Simulation summary

When unstrained CsVBr3 (P63/mmc) is measured, the volume is 31.36 Å³/atom (diffraction).
Task: estimate the GGA-PBEsol result for CsVBr<sub>3</sub> [P6<sub>3</sub>/mmc, hexagonal] (biaxially strained by +3% in the (0001) plane).
Answer: volume per atom 32 Å³ per atom

Q: What does GGA-PBE give for In<sub>3</sub>AsSb<sub>2</sub> [Imm2, orthorhombic] (biaxially strained by +2.25% in the (001) plane)?
A: The volume per atom is 35 Å³ per atom.

Q: What does r2SCAN meta-GGA give for InAlAsSb [Pm, monoclinic] (under uniaxial strain of +0.75% in the [100] direction)?
A: The volume per atom is 29 Å³ per atom.

Task: estimate the MACE-MPA-0 (machine-learned potential) result for BaNi2PAs [P4mm] (+0.8% uniaxial strain along [110]).
Answer: volume per atom 19 Å³ per atom

Q: What does PBEsol+D3(BJ) give for GaAlAs2 [P3m1]?
A: The volume per atom is 22 Å³ per atom.

Q: What does rigid-ion Morse (force field) give for MgZnO<sub>2</sub> [P3m1, trigonal] (biaxially strained by -1% in the (0001) plane)?
A: The volume per atom is 12 Å³ per atom.

In the lab, SiC (F-43m) shows a volume of 10.35 Å³/atom (diffraction).
Task: estimate the PW91 result for 3C-carborundum.
Answer: volume per atom 11 Å³ per atom

Task: estimate the PET-MAD-S 1.6+D3(BJ) (machine-learned potential) result for Na<sub>2</sub>ZrMoO<sub>6</sub> [R3, rhombohedral].
Answer: volume per atom 12 Å³ per atom

Experiment gives FePt (P4/mmm) a volume of 13.80 Å³/atom (diffraction).
Task: estimate the optB88-vdW result for L10 iron platinum [P4/mmm, tetragonal].
Answer: volume per atom 14 Å³ per atom

Task: estimate the PET-OMAD-S (machine-learned potential) result for GaAlAsBi [Pmm2].
Answer: volume per atom 27 Å³ per atom

When HfSi2 (Cmcm) is measured, the volume is 16.23 Å³/atom (diffraction).
Task: estimate the DFT-LDA result for hafnium disilicide [Fddd, orthorhombic].
Answer: volume per atom 15 Å³ per atom

Q: What does PET-OMAD-S (machine-learned potential) give for AlB2 [P6/mmm] (+2.25% biaxial strain in the (10-10) plane)?
A: The volume per atom is 9 Å³ per atom.